3R-molybdenum disulfide (R3m); SevenNet-l3i5+D3(BJ) (machine-learned potential); G$_{H}$ 31.50 GPa; Hill-averaged Young's modulus 81.62 GPa; elastic tensor component C$_{11}$ 198.8 GPa; elastic tensor component C$_{12}$ 84.75 GPa; elastic tensor component C$_{13}$ 19.41 GPa; elastic tensor component C$_{33}$ 67.56 GPa [experimental value: C33 48.3 GPa (extrapolated to the bulk, at room temperature, by Raman spectroscopy of interlayer modes, on thin flakes of 2 to 13 layers); MoS2 (phase not stated): Young's modulus 270 GPa (ultrathin 2D layer)]